DFT results

| Crystal | Symmetry | measured | Method | Volume per atom [Å3/atom] |
|---|---|---|---|---|
| MoNbSi | Pnma | - | PBEsol | 15.2 |
| NiCo₅Mn₄ | P4/mmm | - | PBEsol | 10.9 |
| Cu₂AgCa₂ | C2/c | - | PBEsol | 20.6 |
| AlPd₃Ni₄ | Fmmm | - | EAM (force field) | 13.3 |
| CuMgAs | P3m1 | CuMgAs (P4/nmm): volume = 16.31 Å³/atom (diffraction) | PET-OMat-S (machine-learned potential) | 18.8 |
| Ba2IrAl | R3m | - | PET-OMAD-S (machine-learned potential) | 36.7 |
| SnNiSrSi | Pm | - | HSE06 | 21.2 |
| Ni₆PtMo | Fmmm | - | SevenNet-l3i5 (machine-learned potential) | 11.9 |